Compound & Symmetry & System & measured & Functional & Remark & Result \\
\hline
Mg$_2$GeSiN$_4$ & I-4 & - & - & HSE06+BSE & - & refractive index at 589 nm with excitons 2.243 \\
Mo2Ag2Cu & I4mm & at 12 GPa & - & PBEsol & without LO-TO splitting & highest zone-center phonon frequency 259 cm⁻¹ \\
Al$_3$NiCoRu & P3m1 & - & - & BLYP & - & volume 13.0 Å³ per atom \\
PbCs$_2$H$_4$ & I4/mmm & - & - & PBEsol+SOC & - & elastic constant C44 6.24 GPa; Poisson's ratio (Hill average) 0.260; longitudinal speed of sound in a polycrystal 2.491 km/s; transverse speed of sound in a polycrystal 1.419 km/s; elastic Debye temperature 166.0 K \\
BC8 Si & - & -0.5% biaxial strain parallel to (111) & unstrained Si (Ia-3): volume = 18.26 Å³/atom (diffraction) & PET-MAD-S 1.6 (machine-learned potential) & - & volume 18.2 Å³ per atom \\
AuCaF$_5$ & P-1 & -1% biaxial strain parallel to (001) & - & PBEsol & - & lowest optical phonon at the zone centre (negative if imaginary) 51.11 cm⁻¹; mean electronic relative permittivity 2.334; long-wavelength refractive index (mean over directions) 1.528 \\
Sc$_2$S$_3$ & C2/m & - & - & PBEsol & - & volume 20.5 Å³ per atom \\
Ta$_2$Si$_3$C$_5$ & P3m1 & - & - & HSE06 & - & volume 11.8 Å³ per atom \\
AlGaBAs$_3$ & Imm2 & - & - & MACE-MPA-0 (machine-learned potential) & - & bulk modulus 76 GPa \\
V2CN & P-6m2 & - & - & r2SCAN & - & volume 10.2 Å³ per atom \\
Y$_2$CBr$_2$ & R-3m & - & - & PET-OMat-S+D3(BJ) (machine-learned potential) & - & lowest optical phonon at the zone centre (negative if imaginary) 79.39 cm⁻¹ \\
AlB2-type ScB2 & P6/mmm & - & - & r2SCAN & without LO-TO splitting & highest zone-center phonon frequency 761 cm⁻¹ \\
Zn$_4$HfY$_3$ & P4/mmm & - & - & MACE-MPA-0 (machine-learned potential) & without LO-TO splitting & highest zone-center phonon frequency 133 cm⁻¹ \\
Co$_3$K$_2$CsSe$_6$ & C2/m & - & - & DD-RSH-CAM & - & computed band gap 2.01 eV \\
ZnZrHfMg & P4mm & - & - & r2SCAN & - & density of states within about 0.2 eV of the Fermi level 0.690 states/eV per atom; Drude plasma energy (mean over directions) 3.994 eV; Drude plasma energy (in the basal plane) 4.033 eV; Drude plasma energy (along c) 3.916 eV; resistivity times mean free path, ρλ (mean over directions) 15.09 10⁻¹⁶ Ω m²; resistivity times mean free path, ρλ (in the basal plane) 15.13 10⁻¹⁶ Ω m² \\
Ga$_2$LaSb & P4/mmm & - & - & rev-vdW-DF2 & - & density of states within about 0.2 eV of the Fermi level 0.432 states/eV per atom \\
YSr$_2$ & I4/mmm & - & - & PBEsol & - & mean Fermi velocity 1.616 10⁵ m/s; resistivity times mean free path, ρλ (mean over directions) 18.01 10⁻¹⁶ Ω m²; resistivity times mean free path, ρλ (in the basal plane) 14.72 10⁻¹⁶ Ω m²; resistivity times mean free path, ρλ (along c) 32.54 10⁻¹⁶ Ω m² \\
CsRb$_4$H$_5$ & R-3m & - & - & TM & doubtful & hole mass (harmonic mean over directions) 0.861 m_e \\
Y6MoO12 & R-3 & +3% shear strain between [11-20] and [1-100] & - & r2SCAN & - & lowest optical phonon at the zone centre (negative if imaginary) 107.8 cm⁻¹; mean electronic relative permittivity 4.458; long-wavelength refractive index (mean over directions) 2.111 \\
Al$_3$Co$_5$FeSi$_3$ & Imm2 & - & - & TM & - & density of states within about 0.4 eV of the Fermi level 0.365 states/eV per atom; spin polarisation near the Fermi level 52.03 %; largest spin moment on one atom 0.679 μB \\
Co5As & Cmmm & - & - & HSE06 & doubtful: the cell isn't fully relaxed & computed band gap 0.00 eV \\
CuMgAs & P4/nmm & - & volume = 16.31 Å³/atom (diffraction) & rMS-RPBEl & - & volume 16.6 Å³ per atom \\
PdAlO2 & R-3m & - & - & r2SCAN & - & lowest optical phonon at the zone centre (negative if imaginary) 175.0 cm⁻¹ \\
Au$_3$Na$_2$KSbP & R3m & -1.6% biaxial strain parallel to (0001) & - & r2SCAN & - & lattice constant a 5.790 Å; lattice constant c 20.29 Å; density 7.011 g/cm³; mean distance to the nearest neighbour 2.773 Å; shortest distance from Sb to its first shell of neighbours 2.717 Å; longest distance from Sb to its first shell of neighbours 2.717 Å \\